Simulation summary

formula  symmetry  system  observed  functional  remark  result
LuAuSn  P6₃mc  -  -  DFT (PBEsol)  -  enthalpy of formation -0.79 eV/atom
C15 Laves phase BaRh₂  -  at the lattice parameters of SrRh₂  -  WC  -  N(E) within ~0.2 eV of EF 1.230 states/eV per atom
Sr₂AsBr  R3̄m  -  -  DFT (PBEsol)  -  elastic modulus C13 18.71 GPa; elastic modulus C33 41.48 GPa; elastic modulus C44 18.50 GPa; VRH Poisson's ratio 0.245; polycrystalline longitudinal sound velocity 3.597 km/s; vt (polycrystal) 2.091 km/s
rock-salt BaSe  Fm-3m  -2% uniaxial strain along [111]  unstrained BaSe (NaCl type, Fm-3m): smallest direct gap 3.66 eV (single crystal, 2 K, direct gap at X point)  PBE0  -  calculated minimum direct band gap 3.747 eV
NaCl-type strontium sulfide  -  -  -  DFT (PBEsol)  -  harmonic mean of the directional hole effective masses 0.509 mₑ
B1 potassium iodide  -  -  volume 43.78 Å³/atom (diffraction)  DFT (LDA)  -  V/N 39.5 Å^3/atom
Ag (silver)  -  -  bulk modulus 103 GPa (isotropic)  DFT (PBE)  -  bulk modulus B0 91 GPa
InI (indium(I) iodide)  P6₃/mmc  -  -  DFT (PBE)  -  calculated bandgap energy 0.99 eV
ZnTe  F-43m  +1.6% biaxial strain in the (001) plane  unstrained ZnTe (sphalerite, F-43m): band gap 2.25 eV (at Γ)  HSE06@PBE  -  calculated minimum direct band gap 2.068 eV
B2 PdCu  Pm-3m  -  -  DFT (PBEsol)  -  mean magnitude of the group velocity on the Fermi surface 3.587 10⁵ m/s; polarization-averaged intraband plasma energy 5.974 eV; direction-averaged ρλ 8.606 10⁻¹⁶ Ω m²
NaNO2  Imm2  +0.5% biaxial strain in the (010) plane  -  GLLB-SC  doubtful  harmonic mean of the directional hole effective masses 3.330 mₑ
L12 YPt3  Pm-3m  -  -  DFT (PBE)  -  mean magnitude of the group velocity on the Fermi surface 3.900 10⁵ m/s
NbCo₂Ga  P4/mmm  -  -  DFT (PBEsol)  -  lowest zone-centre optic mode frequency (negative when imaginary) 148.7 cm^-1; phonon-limited in-plane resistivity ρab at 300 K 18.19 μΩ-cm; c-axis electron-phonon resistivity at 300 K 14.30 μΩ-cm; electron-phonon coupling parameter 0.562; electron mean free path (EMFP) at 300 K 7.101 nm
Nb₂HfC  P6₃/mmc  -  -  PET-MAD-S 1.6 (machine-learned potential)  -  bulk modulus B0 158 GPa
L1₁-ordered PtCu  -  15 GPa  -  DFT (PBEsol)  doubtful  N(E) within ~0.2 eV of EF 0.397 states/eV per atom
CaNiCl₃  Pm3̄m  -  -  DFT (PBEsol)  -  N(E) within ~0.2 eV of EF 0.284 states/eV per atom; Hill shear modulus 15.08 GPa; polycrystalline Young's modulus (Hill) 41.78 GPa; elastic modulus C11 105.9 GPa; elastic modulus C12 37.88 GPa; elastic modulus C44 8.13 GPa